According to SCAN, Mg2CdCaTe4 (Cm) has a me* of 0.21 mₑ.
According to GGA-PBEsol, ZrTi2GeO8 (No. 3) (+3% strain along [010], no Poisson relaxation) (remark: doubtful) has a direction-averaged hole mass mh (harmonic mean) of 3.709 mₑ.
According to MACE-MPA-0 (machine-learned potential), Cu2MgHfSe4 (No. 164) has a G_VRH of 10.37 GPa, a Young's modulus (Voigt–Reuss–Hill average) of 29.14 GPa, a second-order elastic constant C11 of 54.77 GPa, a second-order elastic constant C12 of 31.37 GPa, a second-order elastic constant C13 of 44.69 GPa and a second-order elastic constant C33 of 185.7 GPa.
According to PBE+D3(BJ), B1 KF (uniaxial strain ∥ [111]: +0.5%) has an average volume per atom of 19 A^3/atom. In experiments on unstrained KF (Fm-3m), the volume is 19.11 Å³/atom (diffraction).
According to LDA, PbCdTe2 (No. 166) (biaxially strained by +0.75% in the (0001) plane) has a total energy per atom referenced to zero strain of 0.656 meV atom⁻¹ and an average in-plane stress (tensile positive) of 0.530 GPa.
According to GGA-PBEsol, HfZrTiN3 (P3m1) (+0.5% biaxial strain in the (0001) plane) has a computed band gap Eg of 0.0 eV.
At the revPBE level, Sc2AgGeN4 (No. 187) (remark: doubtful) shows a DOS within ~0.2 eV of EF of 0.190 states/eV per atom.
At the GGA-PBE level, RhAl (No. 187) shows an E_form of -0.8 eV/atom. Experimentally, RhAl (Pm-3m) has a formation enthalpy of -212.7 kJ/mol (powder, direct synthesis calorimetry).
At the RPBE level, CuCrO2 (C2/m) (at 10 GPa) shows a computed band gap Eg of 1.3 eV. When CuCrO2 (R-3m) at ambient pressure is measured, the band gap is 3.2 eV.
According to HSE, 1T-SnSSe has a computed band gap Eg of 1.5 eV. When SnSSe (alloy, P-3m1) is measured, the band gap is 1.59 eV (nanostructure, diffuse reflectance).
At the r2SCAN+rVV10 level, In4S3Te3 (No. 12) (biaxially strained by +1% in the (100) plane) shows an average volume per atom of 28 A^3/atom.
At the GGA-PBE level, Zn6STe5 (Cm) shows a direction-averaged hole mass mh (harmonic mean) of 0.222 mₑ.
At the GGA-PBEsol level, Fe6SnGeC2 (No. 123) shows a DOS within ~0.2 eV of EF of 0.867 states/eV per atom.
At the PET-MAD-S 1.6+D3(BJ) (machine-learned potential) level, Ag4ClI3 (No. 156) shows an average volume per atom of 30 A^3/atom.
At the GGA-PBEsol level, MgSnO2 (No. 156) (in the unit cell of MgZnO2) shows a mean nearest-neighbor separation of 1.951 angstrom and an average Sn-site bond length (4 nearest neighbors) of 2.119 angstrom.
According to r²SCAN, CrF2 (No. 14) (uniaxial strain ∥ [100]: +2.25%) has a longest F bond length in the first coordination shell of 1.997 angstrom and a mean lateral strain ε_lat of -0.766 %.
According to GGA-PBE, NdMn9Si4 (No. 140) has an E_form of -0.4 eV/atom.
At the rev-vdW-DF2 level, GeSnS2 (No. 99) shows an E_form of -0.3 eV/atom.
According to GGA-PBE, Eu2CrMnBi4 (No. 44) has an a of 4.532 angstrom, a unit-cell parameter b of 4.555 angstrom, a cell length c of 21.76 angstrom, a calculated density of 9.219 g/cm^3 and a mean nearest-neighbor separation of 3.075 angstrom.
According to GGA-PBE, HgBe3S4 (P3m1) (remark: doubtful) has a static εr of 11.
According to PET-OMat-S (machine-learned potential), ZrSiO4 (No. 216) (remark: without LO-TO splitting) has a highest-frequency Γ mode without LO–TO splitting of 1040 cm-1. In the lab, ZrSiO4 (zircon, tetragonal, I41/amd) shows a highest zone-centre phonon of 1008 cm⁻¹ (Raman spectroscopy).
At the GGA-PBE level, Gd2CuO4 (No. 139) (-1.5% strain along [001], no Poisson relaxation) shows a highest spin moment of any atom of 6.767 Bohr magnetons, a total energy per atom referenced to zero strain of 2.401 meV atom⁻¹ and an axial stress under uniaxial loading (tensile positive) of -3.530 GPa.
At the rVV10 level, ZrPtSe4 (No. 10) (under +3.38% shear between [001] and [010]) shows a total energy per atom referenced to zero strain of 2.262 meV atom⁻¹ and a shearing stress of 0.872 GPa.
At the r²SCAN level, zinc-blende CdTe (F-43m) shows an average volume per atom of 35 A^3/atom. Experiment gives it a volume of 34.01 Å³/atom (diffraction).